{"formula": "tetragonal TaInSn2O6", "sg": "P4/mmm", "xc": "vdW-DF-cx", "mean atomic volume [Å^3/atom]": 14}
{"formula": "tetragonal Mn2Dy2Mg", "sg": "P4/mbm", "xc": "DFT (PBE)", "mean atomic volume [Å^3/atom]": 22}
{"formula": "KCuH2O2", "sg": "Amm2", "case": "at 6 GPa", "xc": "DFT (PBE)", "mean atomic volume [Å^3/atom]": 11}
{"formula": "L12 Pd3Fe", "sg": "Pm-3m", "xc": "optB88-vdW", "mean atomic volume [Å^3/atom]": 15}
{"formula": "rhombohedral Ti2Zr2HfN5", "sg": "R-3m", "case": "+1% uniaxial strain along [0001]", "xc": "PET-OMAD-S (machine-learned potential)", "mean atomic volume [Å^3/atom]": 11}
{"formula": "orthorhombic Ni3CoSi8", "sg": "Cmmm", "case": "+1.5% uniaxial strain along [010]", "xc": "DFT (PBEsol)", "mean atomic volume [Å^3/atom]": 13}
{"formula": "tetragonal indium monobismuthide (InBi)", "sg": "P4/nmm", "experiment": "volume = 29.88 Å³/atom (diffraction)", "xc": "DFT (PBE)", "mean atomic volume [Å^3/atom]": 31}
{"formula": "tetragonal ordered Hf0.5Zr0.5O2", "sg": "P-4m2", "case": "-1.5% biaxial strain in the (001) plane", "xc": "DFT (LDA)", "mean atomic volume [Å^3/atom]": 10}
{"formula": "tetragonal ordered Sn0.5Ge0.5S", "sg": "P4/mmm", "xc": "DFT (LDA)", "mean atomic volume [Å^3/atom]": 21}
{"formula": "orthorhombic CdCa3O4", "sg": "Cmmm", "case": "-0.5% uniaxial strain along [100]", "xc": "DFT (PBEsol)", "mean atomic volume [Å^3/atom]": 13}
{"formula": "face-centered cubic titanium", "experiment": "Ti (P63/mmc): volume = 17.64 Å³/atom (diffraction)", "xc": "rev-vdW-DF2", "mean atomic volume [Å^3/atom]": 17}
{"formula": "orthorhombic NiCoMn2", "sg": "Pmmm", "xc": "DFT (PBE)", "mean atomic volume [Å^3/atom]": 11}
{"formula": "tetragonal NbBiLi2O6", "sg": "P4/m", "xc": "DFT (PBEsol)", "mean atomic volume [Å^3/atom]": 12}
{"formula": "trigonal YGaAs2", "sg": "P3m1", "xc": "MACE-MPA-0 (machine-learned potential)", "mean atomic volume [Å^3/atom]": 29}
{"formula": "rhombohedral ordered Sn0.25Ge0.75", "sg": "R3m", "xc": "GFN1-xTB (tight binding)", "mean atomic volume [Å^3/atom]": 26}
{"formula": "orthorhombic ordered Ta0.25Nb0.75N", "sg": "Pmm2", "case": "+4.5% biaxial strain in the (001) plane", "xc": "DFT (PBE)", "mean atomic volume [Å^3/atom]": 12}
{"formula": "orthorhombic Sn2SiGeO8", "sg": "Cmmm", "case": "at 4 GPa", "xc": "rigid-ion Morse (force field)", "mean atomic volume [Å^3/atom]": 10}
{"formula": "cubic protactinium mononitride (PaN)", "sg": "Fm-3m", "xc": "DFT (r2SCAN)", "mean atomic volume [Å^3/atom]": 15}
{"formula": "Mg3ZnO4", "sg": "P3m1", "case": "-3% biaxial strain in the (11-20) plane", "xc": "PET-OMAD-S (machine-learned potential)", "mean atomic volume [Å^3/atom]": 12}
{"formula": "monoclinic ordered Mo0.5W0.5Te2", "sg": "C2/m", "case": "-1% uniaxial strain along [010]", "xc": "rVV10", "mean atomic volume [Å^3/atom]": 26}
{"formula": "monoclinic NiCoRu", "sg": "Cm", "case": "+2.4% biaxial strain in the (100) plane", "xc": "DFT (PBEsol)", "mean atomic volume [Å^3/atom]": 12}
{"formula": "trigonal ordered Si0.5Ge2.5C", "sg": "P3m1", "xc": "rev-vdW-DF2", "mean atomic volume [Å^3/atom]": 18}
{"formula": "rhombohedral Ni3FeLi2O8", "sg": "R-3m", "xc": "DFT (PBE)", "remark": "doubtful", "mean atomic volume [Å^3/atom]": 10}
{"formula": "ZrTi3O8", "sg": "C222", "xc": "SevenNet-l3i5 (machine-learned potential)", "mean atomic volume [Å^3/atom]": 13}
{"formula": "rhombohedral Ga2InScO6", "sg": "R3", "case": "-2% uniaxial strain along [1-100]", "xc": "SevenNet-0 (machine-learned potential)", "mean atomic volume [Å^3/atom]": 11}
{"formula": "tetragonal HgCs2F4", "sg": "I4/mmm", "xc": "PBE+D3(BJ)", "mean atomic volume [Å^3/atom]": 22}
{"formula": "tetragonal AlIn5P6", "sg": "P-4m2", "case": "-1.2% uniaxial strain along [001]", "xc": "DFT (PBE)", "mean atomic volume [Å^3/atom]": 25}
{"formula": "tetragonal Ca2RbAsSe", "sg": "I-4m2", "xc": "BLYP", "mean atomic volume [Å^3/atom]": 43}
{"formula": "NiPtAg2Au4", "sg": "P4/mmm", "xc": "EAM (force field)", "mean atomic volume [Å^3/atom]": 16}
{"formula": "monoclinic ordered Ge0.2Si0.8C", "sg": "Cm", "case": "+4.5% biaxial strain in the (100) plane", "xc": "DFT (r2SCAN)", "mean atomic volume [Å^3/atom]": 12}
{"formula": "NiAs-type platinum monobismuthide", "experiment": "volume = 22.13 Å³/atom (diffraction)", "xc": "WC", "mean atomic volume [Å^3/atom]": 23}
{"formula": "TiTaRu2", "sg": "Fm-3m", "xc": "DFT (LDA)", "mean atomic volume [Å^3/atom]": 15}